Computed values

Q: What does GGA-PBEsol give for rock-salt KBr?
A: The elastic constant C33 is 36.7 GPa, the elastic constant C44 is 5.0 GPa and the elastic constant C66 is 5.0 GPa.
When it is measured, the C44 is 5 GPa (NaCl type, single crystal).

Q: What does revPBE+D3 give for EuCdGeSe₄ (space group #40) (remark: in its own antiferromagnetic order)?
A: The magnetic moment is 0.0 μB per atom.

Q: What does AM05 give for wurtzite-derived BeSiN₂?
A: The isotropic shear modulus is 173 GPa, the isotropic Young's modulus is 414 GPa, the isotropic Poisson's ratio is 0.195, the elastic constant C11 is 496 GPa, the elastic constant C12 is 124 GPa and the elastic constant C13 is 82.1 GPa.

Q: What does PBE+D3 give for paraelectric SbSI (space group Pnma)?
A: The isotropic shear modulus is 12.9 GPa, the isotropic Young's modulus is 32.4 GPa, the isotropic Poisson's ratio is 0.253, the elastic constant C11 is 35.2 GPa, the elastic constant C12 is 11.0 GPa and the elastic constant C13 is 8.9 GPa.

Task: estimate the GGA-PBEsol result for tetragonal TlS (space group I4/mcm).
Answer: volume 25 Å³ per atom
In the lab, it shows a volume of 25.76 Å³/atom (diffraction).

Q: What does revPBE give for CaZn₂N₂ (space group #164)?
A: The formation energy is -0.2 eV per atom.

Task: estimate the vdW-DF3-opt2 result for D03-ordered Fe₃Al.
Answer: formation energy -0.2 eV per atom
As measured, it has a formation enthalpy of -78 kJ/mol (assessed experimental data).

Q: What does rev-vdW-DF2 give for Sr2Bi2O5 (space group Pnma)?
A: The volume is 19 Å³ per atom.

Task: estimate the r²SCAN result for Ru₂TiSi (space group #225).
Answer: cohesive energy 6.44 eV per atom

Task: estimate the PBEsol, harmonic, on the crystal relaxed again in that result for rutile ZnF₂ (space group #136) (remark: without LO-TO splitting).
Answer: highest zone-center phonon 504 cm⁻¹
Experimentally, it has a highest zone-centre phonon of 522 cm⁻¹ (rutile, single crystal, B2g, Raman).

Task: estimate the r2SCAN+D4 result for Ba₃P₃O₁₀Cl (space group #29).
Answer: volume 16 Å³ per atom
As measured, it has a volume of 16.64 Å³/atom (293 K, diffraction).

Task: estimate the vdW-DF3-opt2 result for YNiAl (space group #189).
Answer: volume 18 Å³ per atom

Q: What does PBE0 give for PtAs₂ (space group #205)?
A: The volume is 18 Å³ per atom.
Experimentally, it has a volume of 17.71 Å³/atom (diffraction).

Task: estimate the LDA result for Cs2AgBiBr6 (space group Fm-3m) (remark: the highest polar mode's).
Answer: TO phonon at Γ 163 cm⁻¹

Q: What does revPBE+D3 give for rock-salt NbC (remark: without LO-TO splitting)?
A: The highest zone-center phonon is 556 cm⁻¹.
Measurements on it find a zone-centre TO phonon of 17 THz, or 567 cm⁻¹ (zone-centre optical mode, TO and LO not distinguished).

Task: estimate the AM05 result for Ni₂P (space group #189).
Answer: volume 11 Å³ per atom
When Ni2P (P-62m) is measured, the volume is 11.17 Å³/atom (diffraction).